Computed values

Calculations on Nd2Ge2O7 (space group C2/m) with r2SCAN meta-GGA yield a V/N of 15.3 A^3/atom. With DFT (PBE), we obtain for LaCdSn (space group P6₃/mmc, #194) a V/N of 28.2 A^3/atom. With r2SCAN meta-GGA, we obtain for cubic perovskite TlCrF₃ a V/N of 14.7 A^3/atom. Calculations on Rb₂CoMnO₄ (space group I4̄, #82) with r2SCAN+U yield a V/N of 16.0 A^3/atom. Calculations on Mn₂IrIn (space group P4/mmm, #123) with r2SCAN meta-GGA yield a V/N of 16.4 A^3/atom. With r2SCAN meta-GGA, we obtain for LiLaSi (space group I41md) a V/N of 23.4 A^3/atom. Calculations on Ta2CSe2 (space group P3m1) with r2SCAN+rVV10 yield a V/N of 17.2 A^3/atom. With r2SCAN0, we obtain for NaTl₂ScF₆ (space group Fm3̄m, #225) a V/N of 15.7 A^3/atom. With r2SCAN meta-GGA, we obtain for Th₂URe₂ (space group P4/mbm, #127) a V/N of 23.3 A^3/atom. Calculations on LiSrCl₃ (space group P6₃/m, #176) with r2SCAN+rVV10 yield a V/N of 21.5 A^3/atom. Calculations on magnesium cyanamide (space group R3̄m, #166) with HSE06 hybrid DFT yield a V/N of 10.9 A^3/atom. With r2SCAN+rVV10, we obtain for SrCa₂Mn₆N₆ (space group R3̄, #148) a V/N of 12.9 A^3/atom. Calculations on cristobalite-type boron phosphate with HSE06 hybrid DFT yield a V/N of 10.7 A^3/atom. When it is measured, the volume is 10.38 Å³/atom (diffraction). Calculations on barium titanium sulfide (space group C222₁, #20) with HSE06 hybrid DFT yield a V/N of 23.2 A^3/atom. Measurements on BaTiS3 (P63/mmc) find a volume of 22.92 Å³/atom (diffraction). With DFT (PBE), we obtain for UMgSn (space group I4/mmm, #139) a V/N of 25.6 A^3/atom. With r2SCAN meta-GGA, we obtain for KBS₂O₈ (space group P1, #1) a V/N of 13.2 A^3/atom. Calculations on Ba₂Co₂O₅ (space group P1̄, #2) with r2SCAN+U yield a V/N of 14.9 A^3/atom. Calculations on Li₂La₂Sb₃As (space group P4mm, #99) with r2SCAN+rVV10 yield a V/N of 25.1 A^3/atom. Calculations on manganese(II) nitride (space group I4/mmm, #139) (no spin) with DFT (PBE) yield a V/N of 8.7 A^3/atom. Calculations on PaO₂Cl (space group Cmcm, #63) with r2SCAN+rVV10 yield a V/N of 19.5 A^3/atom. With r2SCAN meta-GGA, we obtain for Pd3Sn7Sb2 (space group P3m1) (no spin) a V/N of 24.5 A^3/atom. Calculations on NaScV₃O₅ (space group Pmc2₁, #26) with r2SCAN+U yield a V/N of 10.8 A^3/atom. With r2SCAN meta-GGA, we obtain for Ru₂SbP (space group Pmn2₁, #31) a V/N of 15.9 A^3/atom. Calculations on SbCl₃F₆ (space group P1̄, #2) with r2SCAN+D4 yield a V/N of 18.1 A^3/atom. When SbCl3F6 (Cmce) is measured, the volume is 18.11 Å³/atom (130 K, diffraction).